Calculated properties

## CdSn4S5 (R-3m)
HSE06 results
calculated smallest direct gap: 0.198 eV

## Ti2PdNiZn2In2 (P-4m2)
PET-OMat-S (machine-learned potential) results
lowest ω_opt(Γ) (< 0 if imaginary): 26.06 cm-1

## Ag8CuNi (Cmmm), under biaxial strain of -3% in the (001) plane
HSE06 results
remark: doubtful
strain energy: 10.51 meV per atom

## rock-salt TiC (Fm-3m), +2% uniaxial strain along [111]
MEAM (force field) results
remark: without LO-TO splitting
highest-frequency Γ mode without LO–TO splitting: 700 cm-1

## In5GaAl2O12 (P1)
LDA results
remark: doubtful: it includes the strain energy of another functional's geometry
alloy formation enthalpy from the R-3 parent compounds In3AlO6 and Ga3AlO6: 14.33 meV per atom

## Cu2NiSiO4 (P2/m)
GGA-PBEsol results
largest single-site spin moment (m_max): 1.511 Bohr magnetons

## Mn5CoPt2 (I4/mmm)
GGA-PBEsol results
remark: doubtful
mass density: 12.62 g/cc
average distance from each atom to its closest neighbor: 2.552 Å
cell length a: 5.105 Å
unit-cell edge length c: 7.310 Å
average distance d_avg from Co to the 12 nearest atoms: 2.563 Å
average distance d_avg from Mn to the 12 nearest atoms: 2.563 Å

## Ta2Nb2Au (C2/m)
r2SCAN+SOC results
electronic density of states near the Fermi level (within about 0.4 eV): 0.868 states/eV per atom
alloy formation enthalpy from the I4/m parent compounds Ta4Au and Nb4Au: -1.036 meV per atom

## Ti2TaRh (P4/mmm)
MS1 results
heat of formation: -0.47 eV atom⁻¹

## Sr2AgSb (R-3m)
LDA results
average volume per atom: 28.7 Å^3/atom

## K2Lu4TaNbO12 (Cm)
GGA-PBEsol results
G_VRH: 41.29 GPa
E_VRH: 111.0 GPa
maximum phonon frequency at Γ (simulation cell): 802.1 cm-1
alloy formation enthalpy from the C2/m parent compounds KLu2NbO6 and KLu2TaO6: 0.011 meV per atom
VRH Poisson's ratio: 0.344
polycrystalline longitudinal sound velocity: 4.726 km s⁻¹

## rhombohedral Ni3C, under biaxial strain of +1.2% in the (0001) plane
r²SCAN results
remark: without LO-TO splitting
highest-frequency Γ mode without LO–TO splitting: 682 cm-1

## SrGeSb2O8 (C2/m)
HSE06 results
remark: without LO-TO splitting
highest-frequency Γ mode without LO–TO splitting: 856 cm-1

## Ta3W2Mo (P4/mmm)
GGA-PBEsol results
electronic density of states near the Fermi level (within about 0.2 eV): 0.699 states/eV per atom
G_VRH: 78.11 GPa
E_VRH: 212.8 GPa
elastic stiffness constant C11: 392.4 GPa
elastic stiffness constant C12: 189.2 GPa
elastic stiffness constant C13: 189.5 GPa

## ZrHf2S2Se4 (C2/m)
HSE06 results
calculated energy band gap: 1.25 eV

## LuSi (Cmcm)
LDA results
remark: doubtful
Fermi-surface average of v_F: 4.886 10⁵ m/s

## Ag2InGaGeO6 (C2)
vdW-DF3-opt1 results
average volume per atom: 13.5 Å^3/atom

## CuGe2As3 (Imm2)
GGA-PBEsol results
bulk modulus: 72 GPa

## L12 TiRh3, uniaxial strain ε = -1.5% along [111]
HSE06 results
average volume per atom: 13.6 Å^3/atom
observed: unstrained TiRh3 (Pm-3m): volume = 13.96 Å³/atom (diffraction)

## Ag2Cu2TiTe4 (I-42m), under biaxial strain of -0.75% in the (001) plane
r²SCAN results
lowest ω_opt(Γ) (< 0 if imaginary): 44.62 cm-1

## RbCdAs (P4/nmm)
MGGAC results
electron band mass: 0.17 m0

## Au3Ag2 (C2/m), at a pressure of 8 GPa
WC results
average volume per atom: 16.4 Å^3/atom

## Ba2ZnO2Br2 (C2/m)
OFR2 results
average volume per atom: 24.1 Å^3/atom

## Al2B3N5 (I-4m2)
r²SCAN results
ε_s: 9.2

## Al5P4Sb (I-4m2)
evGW0@r2SCAN results
calculated energy band gap: 1.61 eV

## KIn2ClBr2 (I4/mmm)
GGA-PBEsol results
electron band mass: 0.30 m0

## YCuSnSe3 (Ama2)
GGA-PBEsol results
direction-averaged hole mass m_h (harmonic mean): 0.695 m0
maximum phonon frequency at Γ (simulation cell): 199.7 cm-1

## TiRuCuSn (I-4m2)
PET-OMAD-S (machine-learned potential) results
bulk modulus: 168 GPa

## Sr2IrPtC2 (Pmmm)
LDA results
average volume per atom: 19.0 Å^3/atom

## Sn5GeSi4C2 (Cm), under biaxial strain of -1% in the (001) plane
r²SCAN results
longest Ge–neighbour distance in the first coordination sphere: 2.137 Å
ε_zz (z normal to the (001) plane): 0.431 %

## ordered Ge0.6Si0.4 (R-3m), under biaxial strain of +3% in the (0001) plane
HSE06 results
calculated energy band gap: 0.59 eV
observed: Ge0.6Si0.4 (alloy, amorphous): optical gap = 1.53 eV (film, hydrogenated (about 10 at.% H), E04 gap (absorption 10^4 cm-1), photothermal deflection spectroscopy)

## KRb2InCl6 (R-3)
PET-OMAD-S+D3(BJ) (machine-learned potential) results
lowest ω_opt(Γ) (< 0 if imaginary): 35.39 cm-1